Computed values

Ni$_{6}$In$_{4}$SnBi$_{3}$ (R3m) was studied in DFT (r2SCAN), where its shear modulus G equals 19 GPa and its Young modulus equals 50 GPa.

Within r2SCAN+U, CsNi12AlTi2O18 (C2/m) is found to have a shear modulus G of 31 GPa and a Young modulus of 85 GPa.

Within DFT (r2SCAN), SrCaHf2O6 (R-3) is found to have a shear modulus G of 59 GPa and a Young modulus of 155 GPa.

Within DFT (r2SCAN), Ba5Nb2O9(O2) (C2/c) is found to have a shear modulus G of 39 GPa and a Young modulus of 100 GPa.

Within r2SCAN+rVV10, Ca$_{4}$Mg$_{2}$Sb$_{2}$S$_{3}$ (P$\bar{3}$m1) is found to have a shear modulus G of 34 GPa and a Young modulus of 83 GPa.

TaW$_{3}$C$_{3}$ (Pm$\bar{3}$m) was studied in DFT (r2SCAN), where its shear modulus G equals 226 GPa and its Young modulus equals 561 GPa.

Within r2SCAN+rVV10, Mg6SbAsN2 (P4/mmm) is found to have a shear modulus G of 75 GPa and a Young modulus of 176 GPa.

Ti$_{20}$Ga$_{7}$Sn$_{8}$ (Cmcm) was studied in DFT (r2SCAN), where its shear modulus G equals 81 GPa and its Young modulus equals 198 GPa.

Within r2SCAN+U, TiVO$_{4}$ (I$\bar{4}$) is found to have a shear modulus G of 99 GPa and a Young modulus of 254 GPa.

Within DFT (r2SCAN), LiTa5O13 (Pc) is found to have a shear modulus G of 98 GPa and a Young modulus of 255 GPa.

Within DFT (r2SCAN), Hf$_{11}$Mn$_{2}$Os$_{8}$Ir$_{3}$ (P$\bar{3}$m1) is found to have a shear modulus G of 115 GPa and a Young modulus of 296 GPa.

Within r2SCAN+rVV10, Hf$_{2}$Pt$_{2}$SnGe (I$\bar{4}$2d) is found to have a shear modulus G of 72 GPa and a Young modulus of 189 GPa.

Within r2SCAN+rVV10, KAl$_{3}$As$_{2}$S$_{2}$ (I$\bar{4}$m2) is found to have a shear modulus G of 27 GPa and a Young modulus of 69 GPa.

Mg$_{2}$VO$_{3}$ (P$\bar{3}$m1) was studied in r2SCAN+U, where its shear modulus G equals 125 GPa and its Young modulus equals 303 GPa.

monoclinic Cu$_{6}$Sn$_{5}$ was studied in DFT (r2SCAN), where its shear modulus G equals 44 GPa and its Young modulus equals 113 GPa. Measurements on it find a shear modulus of 35.9 GPa (ultrasonic pulse-echo) and a Young's modulus of 85.56 GPa (293 K, static compression test).

ThSnGe (Cmcm) was studied in DFT (r2SCAN), where its shear modulus G equals 49 GPa and its Young modulus equals 124 GPa.

Within DFT (r2SCAN), Hf4Co2N (Fd-3m) is found to have a shear modulus G of 97 GPa and a Young modulus of 245 GPa.

Within DFT (r2SCAN), ZnAlSiN3 (P21) is found to have a shear modulus G of 128 GPa and a Young modulus of 320 GPa.

Within DFT (r2SCAN), V$_{4}$AlSi$_{2}$As$_{5}$ (Cmm2) is found to have a shear modulus G of 112 GPa and a Young modulus of 266 GPa.

Within r2SCAN+rVV10, SrPbSe$_{2}$ (R$\bar{3}$m) is found to have a shear modulus G of 29 GPa and a Young modulus of 73 GPa.

Within DFT (r2SCAN), LiSn$_{4}$Se$_{4}$S$_{4}$ (F$\bar{4}$3m) is found to have a shear modulus G of 23 GPa and a Young modulus of 59 GPa.

Within DFT (r2SCAN), NaLaSe$_{2}$ (C2/m) is found to have a shear modulus G of 23 GPa and a Young modulus of 58 GPa.

Within DFT (r2SCAN), Li13Zn11N12 (P1) is found to have a shear modulus G of 91 GPa and a Young modulus of 218 GPa.

Within DFT (r2SCAN), yttrium oxyhydroxide (YO(OH)) (I4/m) is found to have a shear modulus G of 19 GPa and a Young modulus of 52 GPa.

TaVN (P4/nmm) was studied in DFT (r2SCAN), where its shear modulus G equals 162 GPa and its Young modulus equals 411 GPa.

Within DFT (r2SCAN), Fe$_{3}$Pt$_{13}$ (Amm2) is found to have a shear modulus G of 69 GPa and a Young modulus of 189 GPa.

Within r2SCAN+U, Ti15SiO32 (I-4m2) is found to have a shear modulus G of 65 GPa and a Young modulus of 176 GPa.

Ac12Mg8Ir5 (F-43m) was studied in DFT-PBEsol, where its shear modulus G equals 16 GPa and its Young modulus equals 43 GPa.

Within DFT (r2SCAN), PdCu$_{3}$Ga$_{2}$ (P$\bar{3}$m1) is found to have a shear modulus G of 45 GPa and a Young modulus of 123 GPa.

Within DFT (r2SCAN), Lu8O11 (P-1) is found to have a shear modulus G of 69 GPa and a Young modulus of 179 GPa.

Ba$_{2}$PdSi (R3m) was studied in DFT (r2SCAN), where its shear modulus G equals 6 GPa and its Young modulus equals 16 GPa.

Mg2V2C (P-3m1) was studied in DFT (LDA), where its shear modulus G equals 61 GPa and its Young modulus equals 139 GPa.